DFT results

Task: estimate the r²SCAN+rVV10 result for Zr incorporated on the Ta sublattice (ZrTa) in AlTa<sub>3</sub> (Pm-3n) (1 in 24).
Answer: density of states within about 0.4 eV of the Fermi level 1.119 states/eV per atom

Task: estimate the hybrid DFT (HSE06) result for ordered Ag<sub>2</sub>CdSiSe<sub>0.5</sub>S<sub>0.5</sub>Te<sub>3</sub> (P1).
Answer: mean distance from Se to its nearest neighbour 2.337 Å

Q: What does DFT-PBEsol give for Hf3PdCoCuAl3 (P-6)?
A: The computed band gap is 0.00 eV.

Task: estimate the hybrid DFT (HSE06) result for FeTi<sub>2</sub>Ta (Ama2).
Answer: computed band gap 0.00 eV

Task: estimate the DFT-PBEsol result for a (101) slab of SnGa<sub>2</sub>In (P4/nmm) (12.3 Å film).
Answer: surface energy 0.46 J/m2

Task: estimate the SevenNet-l3i5 (machine-learned potential) result for SnIrHf (Pnma).
Answer: volume 19.8 Å³/atom

Task: estimate the HISS result for La<sub>2</sub>PSe (C2/c).
Answer: density of states within about 0.4 eV of the Fermi level 0.310 states/eV per atom

Task: estimate the HSE12 result for a freestanding sheet of ordered W<sub>0.2</sub>Mo<sub>0.8</sub>S<sub>2</sub> (Cm) (2 layers) (remark: doubtful).
Answer: electron affinity 4.19 eV

Q: What does DFT-PBEsol give for CdRb<sub>2</sub>CsF<sub>5</sub> (Immm)?
A: The bulk modulus is 35 GPa.

Q: What does hybrid DFT (HSE06) give for a (001) slab of PdLa<sub>2</sub>Ca (Pnma) (9.6 Å film)?
A: The computed band gap is 0.00 eV.

Task: estimate the GAM result for a neutral Nb vacancy in BaSnNb2O8 (P-1) (36-atom cell, from the pure elements) (remark: doubtful: it includes the strain energy of another functional's geometry).
Answer: defect formation energy 11.74 eV

Q: What does hybrid DFT (HSE06) give for a (100) slab of Ir<sub>2</sub>SrAs<sub>2</sub> (I4/mmm) (6.1 Å film)?
A: The density of states within about 0.2 eV of the Fermi level is 0.329 states/eV per atom.

Task: estimate the DFT (r2SCAN) result for SnHf<sub>3</sub>Zn<sub>4</sub>O<sub>12</sub> (P-1).
Answer: mean electron mass 0.33 m_e

Q: What does hybrid DFT (HSE06) give for the (110) surface of Co4NiIn5 (P4/mmm) (6.5 Å film)?
A: The net moment is 0.72 μB/atom.

Q: What does HSE12s give for the (110) surface of FeCo3Ga2 (P4/mmm) (8.0 Å film)?
A: The largest spin moment on one atom is 3.426 μB.

Q: What does DFT-PBEsol give for a (0001) slab of Al<sub>2</sub>HfSc<sub>4</sub> (R-3m) (21.8 Å film)?
A: The surface energy is 1.29 J/m2.

Task: estimate the hybrid DFT (HSE06) result for a (0001) slab of CaSr<sub>3</sub>Ba<sub>3</sub> (P6<sub>3</sub>/m) (13.7 Å film) (remark: doubtful: it includes the strain energy of another functional's geometry).
Answer: surface energy 0.34 J/m2

Task: estimate the MGGAC result for Sb substituting for Te (site 1 of 4) in VTe2 (P-6m2) (4.17% Sb).
Answer: density of states within about 0.4 eV of the Fermi level 0.393 states/eV per atom, spin polarisation near the Fermi level 67.02 %, net spin moment of the cell 13.07 μB and largest spin moment on one atom 1.550 μB

Q: What does hybrid DFT (HSE06) give for BeK<sub>2</sub>GeCl<sub>6</sub> (R3) (remark: doubtful: it relaxed to a cell whose proportions differ from the given one's by over 8%)?
A: The volume is 32.9 Å³/atom.

Task: estimate the DFT-PBEsol result for the (010) surface of Sc6SeS5 (C2/m) (16.5 Å film).
Answer: work function 2.97 eV

Q: What does DFT (LDA) give for a (11-20) slab of ordered In<sub>0.25</sub>Al<sub>0.75</sub>P<sub>0.25</sub>As<sub>0.75</sub> (R3m) (4.1 Å film) (remark: doubtful: it includes the strain energy of another functional's geometry)?
A: The surface energy is 0.75 J/m2.

Task: estimate the r²SCAN+D3(BJ) result for a freestanding sheet of Nb<sub>2</sub>NiS<sub>4</sub>Se<sub>2</sub> (C2/m) (2 layers).
Answer: mean distance to the nearest neighbour 2.343 Å, height between the outermost atoms 9.375 Å and mean spacing of the layers 5.970 Å

Q: What does r²SCAN+rVV10 give for Zr2NiAsP (P63/mmc)?
A: The volume is 16.6 Å³/atom.

In experiments on Cu2InGaTe4 (alloy, I-42d), the band gap is 1.27 eV (film, optical absorption).
Q: What does hybrid DFT (HSE06) give for Cu2InGaTe4 (I-42m)?
A: The computed widest gap near the Fermi level is 0.817 eV and the computed gap between filled and empty levels is 0.817 eV.

Task: estimate the DFT (r2SCAN) result for S incorporated on the As sublattice (SAs) in ordered AlP<sub>0.5</sub>As<sub>0.5</sub> (Pca2<sub>1</sub>) (1 in 8).
Answer: net spin moment of the cell 1 μB and largest spin moment on one atom 0.132 μB

Q: What does DFT (r2SCAN) give for a neutral Ga vacancy defect (VGa) (5-fold site) in Ga<sub>2</sub>Au<sub>2</sub>Sr (P4/nmm) (30-atom cell)?
A: The mean outward shift of the defect site's first shell of neighbours is -0.089 Å and the largest shift of a host atom is 0.340 Å.

Q: What does BLYP give for BiSnAg (I4mm) (remark: doubtful: it includes the strain energy of another functional's geometry)?
A: The energy of formation is 0.24 eV/atom.

Q: What does DFT-PBEsol give for CoNaF<sub>3</sub> (Cmcm)?
A: The computed band gap is 0.00 eV.

Task: estimate the DFT-PBEsol result for a neutral Si vacancy defect (VSi) (site 2 of 2) in TiW<sub>2</sub>Si<sub>2</sub>C<sub>5</sub> (P3m1) (40-atom cell).
Answer: density of states within about 0.4 eV of the Fermi level 0.360 states/eV per atom

Task: estimate the DFT (r2SCAN) result for In incorporated on the Si sublattice (InSi) in silver orthosilicate (Ag<sub>4</sub>SiO<sub>4</sub>) (P4<sub>2</sub>/n) (1 in 4).
Answer: lattice constant a 7.598 Å, lattice constant c 4.640 Å, mean distance from the doped site to its 4 nearest neighbours 2.051 Å and change in volume per atom 2.400 %

Q: What does r²SCAN+D3(BJ) give for a neutral Cl vacancy defect (VCl) in ScHCl (R-3m) (24-atom cell)?
A: The density of states within about 0.4 eV of the Fermi level is 0.200 states/eV per atom.

Q: What does DFT (r2SCAN) give for a neutral Ba vacancy defect (VBa) in ordered Ba<sub>0.5</sub>Ca<sub>0.5</sub>ZnGa (P-3m1) (24-atom cell)?
A: The density of states within about 0.4 eV of the Fermi level is 0.457 states/eV per atom.